DFT results

At the DFT-PBEsol level, V substituting for W (site 1 of 2) in Zr2W2C3 [R3m] (1 in 8) shows a substitution energy of -0.48 eV. According to PET-OMat-S (machine-learned potential), a Cl substitutional on S in Cd4SSe3 [P-43m] (1/4 substitution) has a substitution energy of -0.36 eV. According to DFT (LDA), the (110) facet of CsCl-type RuSc (4.5 Å thin film) (remark: doubtful: it includes the strain energy of another functional's geometry) has a surface energy per unit area of 2.16 J/m^2. According to rev-vdW-DF2, the (110) facet of C49 Si2Ti [Cmcm] (10.3 Å thin film) has a work function Φ of 3.68 eV. As measured, Si2Ti (Fddd) has a work function of 4.53 eV (photoemission in ultrahigh vacuum).